Al5P4Sb (I-4), -4.5% biaxial strain in the (001) plane
functional: B1WC
calculated band gap: 1.72 eV

ordered In₀.₂Al₀.₈N (R-3m, No. 166), +1.6% (0001) biaxial strain, out-of-plane dimension fixed
functional: LAK
calculated band gap: 3.73 eV
experimental value: In0.2Al0.8N (alloy, P63mc): band gap = 4.44 eV (film, in the basal plane, 300 K, spectroscopic ellipsometry)